crystal; space group; system; method; remark; result; expt.
NaFeO6Br; P312, No. 149; -; evGW0@r2SCAN; -; theoretical electronic band gap 1.80 eV; -
InGaPBi; P3m1, No. 156; -; SevenNet-l3i5 (machine-learned potential); -; "stiffness matrix element C44 16.38 GPa; Voigt-Reuss-Hill Poisson ratio ν_VRH 0.309; longitudinal acoustic velocity (polycrystalline average) 3.414 km/s; transverse sound velocity v_t of the polycrystalline aggregate 1.794 km/s; Debye temperature Θ_D from the average sound velocity 192.7 K"; -
wurtzite BeO; -; (10-10) biaxial strain, ε = -2%; Tersoff (force field); -; V/N 7.2 Å^3/atom; unstrained BeO (P63mc): volume = 6.90 Å³/atom (diffraction)
Sn2TaSe4Te2; P3m1, No. 156; -; HSE06+D3(BJ); -; mean density of states in a window of roughly ±0.2 eV centred on E_F 0.284 states/eV per atom; -
VGeO4; I-4, No. 82; ε_[001] = -3%, uniaxial; LDA; -; theoretical electronic band gap 0.00 eV; -
Mo2SSe2Te; Pm, No. 6; (001) biaxial strain, ε = -2%; HSE06+D3; -; "unit-cell edge length a 5.561 Å; cell length b 3.219 Å; lattice constant c 6.950 Å; ρ_calc 7.009 g cm⁻³; average nearest-neighbor distance ⟨d_NN⟩ 2.465 Å; d_min(Se–first shell) 2.494 Å"; -
Cs2AuF; R-3m, No. 166; -; PBEsol; -; Debye temperature Θ_D from the average sound velocity 106.2 K; -
MgCd2HgSeTe3; Cm, No. 8; -; evGW@r2SCAN; -; theoretical electronic band gap 1.45 eV; -
Mn2InP2; Cmmm, No. 65; same cell size and shape as Mn2InB2; r²SCAN; -; mean density of states in a window of roughly ±0.2 eV centred on E_F 0.409 states/eV per atom; -
InGa4Sb5; R3m, No. 160; P = 6 GPa; HSE06; -; theoretical smallest valence-to-conduction band gap at the same k-point 0.892 eV; -
Al4CN2O; I-42m, No. 121; P = 6 GPa; r²SCAN; without LO-TO splitting; top zone-centre optical mode 870 cm-1; -
Sn2C; I-4m2, No. 119; -; PBEsol; -; V/N 21.5 Å^3/atom; -
Sc3CuAl2; P4/mmm; -; r2SCAN-L; -; mean density of states in a window of roughly ±0.2 eV centred on E_F 0.618 states/eV per atom; -
Hg5Se4Te; R3m, No. 160; -; BEEF-vdW; -; ΔE_f -0.07 eV atom⁻¹; -
Ti2AgGa; Fm-3m, No. 225; -; LDA; doubtful: it includes the strain energy of another functional's geometry; ΔE_f -0.21 eV atom⁻¹; -
C6N4; P2_1/c, No. 14; P = 0.5 GPa; HSE06+D3(BJ); -; V/N 14.8 Å^3/atom; -
RuNiSi2; P4mm, No. 99; -; r²SCAN; -; V/N 12.2 Å^3/atom; -
Li2Cu; P4/mmm; -; MACE-MPA-0 (machine-learned potential); -; "stiffness matrix element C44 14.48 GPa; Voigt-Reuss-Hill Poisson ratio ν_VRH 0.312; longitudinal acoustic velocity (polycrystalline average) 3.917 km/s; transverse sound velocity v_t of the polycrystalline aggregate 2.049 km/s; Debye temperature Θ_D from the average sound velocity 277.0 K"; -
KYO2; P6_3/mmc, No. 194; -; RPA@r2SCAN; -; ΔE_f -3.06 eV atom⁻¹; -
Cu3Au-type Pt3Cd; -; same cell size and shape as Pt3Ag; HSE06; "doubtful: differences from other cells or methods may come from unequal k-meshes, smearings or other settings; without LO-TO splitting"; top zone-centre optical mode 204 cm-1; -
anatase (TiO2); -; +1.6% [001] uniaxial strain, lateral dimensions fixed; HSE06; -; theoretical electronic band gap 3.74 eV; unstrained TiO2 (anatase, I41/amd): band gap = 3.14 eV (powder, single-beam photoacoustic spectroscopy)
SrInP; P3m1, No. 156; -; PET-OMAD-S (machine-learned potential); -; incompressibility 41 GPa; -
rhombohedral BiAlO3; R3c; +2.25% shear strain between [1-100] and [11-20]; DD-RSH-CAM; -; theoretical electronic band gap 4.59 eV; -
BaTiPb2O6; P4mm; -; BLYP; doubtful: the gap is so narrow that the bands may be crossed or inverted; theoretical smallest valence-to-conduction band gap at the same k-point 0.778 eV; -
TaAu; P4/mmm, No. 123; same cell size and shape as TaPt; PBEsol+SOC; -; "mean density of states in a window of roughly ±0.2 eV centred on E_F 0.711 states/eV per atom; mean magnitude of the group velocity on the Fermi surface 6.070 10⁵ m/s"; -
Sr2RuAgSi2; P-4m2; -; PBEsol; -; "stiffness matrix element C33 19.07 GPa; stiffness matrix element C44 30.18 GPa; free-carrier plasma energy averaged over all directions 3.059 eV; bare in-plane plasma frequency ω_p,ab 3.097 eV; c-axis Drude plasma frequency 2.980 eV; directionally averaged resistivity–mean free path product 22.40 10⁻¹⁶ Ω m²"; -
K2Li4PSb; Pmm2, No. 25; -; HSE06; without LO-TO splitting; top zone-centre optical mode 458 cm-1; -
Ta3NbW2; P4/mmm; -; r2SCAN+SOC; -; V/N 17.2 Å^3/atom; -
Rb2CaMgF6; Fm-3m, No. 225; P = 1.5 GPa; HSE06; -; "unit-cell edge length a 8.468 Å; ρ_calc 3.821 g cm⁻³; average nearest-neighbor distance ⟨d_NN⟩ 2.222 Å; d_min(Mg–first shell) 1.999 Å; maximum first-shell Mg–neighbour separation r_max 1.999 Å; ΔV/V_0 -2.325 %"; -
CaInBr3; Cmcm, No. 63; -; PBEsol; without LO-TO splitting; top zone-centre optical mode 210 cm-1; -
ZrSi2C3; Imm2, No. 44; ε_[010] = +3%, uniaxial; AM05; -; theoretical electronic band gap 0.19 eV; -
Ca2LaN2; R-3m; -; rVV10; -; ΔE_f -1.07 eV atom⁻¹; -